With MS2, we obtain for Bi7O5F11 [C2] a formation energy of -1.99 eV per atom.

With r²SCAN, we obtain for cotunnite-type ThS2 a cohesive energy of 6.25 eV per atom. In the lab, it shows a cohesive energy of 6.15 eV per atom (heats of formation).

With revTPSS, we obtain for alpha-Fe2O3 a lattice constant a of 5.002 Å and a lattice constant c of 13.783 Å. In the lab, it shows a = 5.034, c = 13.75 Å (hematite (α, corundum)).

With MS2, we obtain for Mg7Si4O14(OH)2 [C2] a bulk modulus of 147 GPa. Measurements on Mg1.75SiH0.5O4 (alloy, hydrous wadsleyite, Imma) find a bulk modulus of 153 GPa (single crystal, 298 K, K0' fixed at 4, X-ray diffraction).

Calculations on Cs2HgSn3Se8 [P212121] (after r2SCAN+rVV10 structural relaxation) with PBEsol-1/2 yield a computed least direct gap of 1.69 eV. Experimentally, it has a band gap of 1.96 eV (orthorhombic).

Calculations on Tm2CdS4 [Fd-3m] with r²SCAN yield a lattice constant a of 11.110 Å. Experimentally, it has a = 11.1 Å (spinel).

With HSEsol, we obtain for AgAsSe2 [R-3m] a computed band gap of 0.29 eV. As measured, AgAsSe2 (rocksalt (B1), Fm-3m) has a band gap of 0.9 eV.

With revTPSS, we obtain for Bi4GeTe7 [P-3m1] a formation energy of -0.22 eV per atom. When it is measured, the formation enthalpy is -231.7 kJ/mol, or -0.2001 eV/atom (298 K, EMF).

With PBE0, we obtain for spinel ZnGa2O4 [Fd-3m] a volume of 10.3 Å³ per atom.

With r²SCAN, we obtain for KOH [P21/c] a volume of 13.6 Å³ per atom. In the lab, KOH (P21/c) shows a volume of 14.04 Å³/atom (diffraction).

With r2SCAN+D4, we obtain for δ-AlO(OH) [Pmn21] a computed least direct gap of 6.96 eV.

With HSE06+D3, we obtain for orthorhombic NdGaO3 a lattice constant a of 5.472 Å, a lattice constant b of 7.647 Å and a lattice constant c of 5.383 Å. Experiment gives it a = 3.851 Å (perovskite, pseudocubic one-formula cell, on the paper's own axes).

With r2SCAN+D3, we obtain for Ca3Cr2Si3O12 garnet a spin moment of Cr of 2.43 μB.

With r2SCAN+D3, we obtain for LaB4 [P4/mbm] a lattice constant a of 7.294 Å and a lattice constant c of 4.173 Å. In the lab, it shows a = 7.3, c = 4.17 Å (ThB4 type).

With revPBE, we obtain for Y2Mo4O15 [P21/c] a lattice constant a of 7.284 Å, a lattice constant b of 9.726 Å, a lattice constant c of 10.812 Å and a cell angle β of 103.90 degrees. In the lab, Y2Mo4O15 (P21/c) shows a = 6.811, b = 9.583, c = 10.512 Å (monoclinic, single crystal, 293 K, single-crystal X-ray diffraction, on the paper's own axes).

With AM05, we obtain for KAg2PS4 [I-42m] a lattice constant a of 6.495 Å and a lattice constant c of 8.488 Å. In experiments on it, a = 6.647, c = 8.169 Å (diffraction).